## Al3NPAs (P3m1)
r2SCAN meta-GGA results
volume per atom: 17.5 Å³/atom

## Sb2Te3 (C2/m)
PET-OMat-S+D3(BJ) (machine-learned potential) results
volume per atom: 31.1 Å³/atom
experimental value: Sb2Te3 (R-3m): volume 31.97 Å³/atom (302 K, diffraction)

## Co2Ir (P-3m1)
DFT (PBE) results
remark: not the ground state
average DOS within approximately ±0.2 eV of the Fermi level: 1.290 states/eV per atom
average Fermi velocity: 3.209 10⁵ m/s
spin polarisation in the vicinity of the Fermi level: -17.76 %
maximum atom-resolved spin moment: 1.689 μB

## diamond-cubic Ge (Fd-3m)
RPBE results
volume per atom: 24.6 Å³/atom
experimental value: volume 22.63 Å³/atom (diffraction)

## Pb3GeSi6 (R3m)
DFT (PBEsol) results
ΔE_f: 0.35 eV atom⁻¹

## AlB2-type titanium diboride, -2% isotropic strain within the (11-20) plane
SevenNet-0 (machine-learned potential) results
volume per atom: 8.4 Å³/atom
experimental value: unstrained TiB2 (P6/mmm): volume 8.55 Å³/atom (diffraction)

## PZT 50/50 (P4/mmm), 5 GPa
HSE06 hybrid DFT results
calculated direct gap E_g,dir: 3.324 eV

## Nb2TaC3 (Immm)
SevenNet-0 (machine-learned potential) results
volume per atom: 11.4 Å³/atom

## hexagonal zinc sulfide
DFT (PBEsol) results
remark: without LO-TO splitting
highest phonon wavenumber at q = 0 (without LO–TO splitting): 337 1/cm
experimental value: ZnS (F-43m): highest zone-centre phonon 277 cm⁻¹ (Raman scattering at room temperature)

## Cu3TiO4 (P2/m)
HSE06 hybrid DFT results
net magnetization: 0.12 μ_B/atom

## AlCu (P4/mmm), lattice parameters set to TiAl values
PBE+rVV10L results
average DOS within approximately ±0.2 eV of the Fermi level: 0.425 states/eV per atom

## Ge2Sn (P3m1)
r2SCAN meta-GGA results
average DOS within approximately ±0.2 eV of the Fermi level: 0.048 states/eV per atom

## Co4GeSi3 (P21), at 2.5 GPa
GFN1-xTB (tight binding) results
volume per atom: 11.4 Å³/atom

## tungsten
DFT-LDA results
bulk modulus: 345 GPa
experimental value: bulk modulus 311 GPa (bcc, single crystal, 300 K, adiabatic)

## AlGaIn2S6 (Cm)
HSE06@PBE results
calculated direct gap E_g,dir: 2.465 eV

## SnSi2O6 (C222), under uniaxial strain of +1% in the [010] direction
DFT (PBE) results
volume per atom: 16.5 Å³/atom